Calculated properties

At the r2SCAN level, T-lanthanum copper oxide in I4/mmm (remark: has imaginary modes; without LO-TO splitting) shows a highest-frequency Γ mode without LO–TO splitting of 691 cm^-1. Experimentally, La2CuO4 (Cmce) has a highest zone-centre phonon of 684 cm⁻¹ (10 K, infrared reflectance with Kramers-Kronig analysis).
At the HSE06 + spin-orbit coupling level, p-type conduction in rhombohedral NaCd<sub>4</sub>P<sub>3</sub> in R-3m shows a thermoelectric power at 900 K and a carrier density of 1e+18 cm⁻³ of 226 μV K⁻¹, a thermoelectric power at 900 K and a carrier density of 1e+19 cm⁻³ of 431 μV K⁻¹, a thermoelectric power at 900 K and a carrier density of 1e+20 cm⁻³ of 247 μV K⁻¹ and a thermoelectric power at 900 K and a carrier density of 1e+21 cm⁻³ of 104 μV K⁻¹.
According to HSE06 + spin-orbit coupling, holes in Zn3BeS4 in I-42m has a thermoelectric power at 900 K and a carrier density of 1e+18 cm⁻³ of 739 μV K⁻¹, a thermoelectric power at 900 K and a carrier density of 1e+19 cm⁻³ of 541 μV K⁻¹, a thermoelectric power at 900 K and a carrier density of 1e+20 cm⁻³ of 345 μV K⁻¹ and a thermoelectric power at 900 K and a carrier density of 1e+21 cm⁻³ of 164 μV K⁻¹.
At the r2SCAN level, cubic cobalt arsenide sulfide (CoAsS) in P2<sub>1</sub>3 shows a one-dimensional rms displacement of Co atoms at 298 K of 0.054 angstrom, a one-dimensional rms displacement of As atoms at 298 K of 0.057 angstrom and a one-dimensional rms displacement of S atoms at 298 K of 0.059 angstrom.
According to r2SCAN+rVV10, antifluorite dirubidium telluride has a high-frequency edge of the phonon DOS of 113 cm^-1, an ω<sub>LO</sub>,max at Γ of 113 cm^-1, an average phonon frequency of 67 cm^-1, a Debye temperature from the mean phonon frequency of 128 K, a largest phonon band gap of 0 cm^-1 and a ZPVE of 12.5 meV atom⁻¹.
At the r2SCAN level, hexagonal DyCdGa in P-62m shows an energy of the highest-frequency phonon mode of 24 meV.
According to HSE06 + spin-orbit coupling, orthorhombic TaNiB<sub>2</sub> in Pnma has a S<sub>a</sub> (undoped, 300 K) of 0 μV K⁻¹, a S<sub>a</sub> (undoped, 600 K) of 1 μV K⁻¹, a S<sub>a</sub> (undoped, 900 K) of 1 μV K⁻¹, a S<sub>b</sub> (undoped, 300 K) of 5 μV K⁻¹, a S<sub>b</sub> (undoped, 600 K) of 11 μV K⁻¹ and a S<sub>b</sub> (undoped, 900 K) of 16 μV K⁻¹.
According to r2SCAN+U, Ag4Ni3Sb2O10 in C2/m has an average phonon frequency of the Ag atoms of 113 cm^-1, an average phonon frequency of the Ni atoms of 232 cm^-1, an average phonon frequency of the Sb atoms of 236 cm^-1 and an average phonon frequency of the O atoms of 467 cm^-1.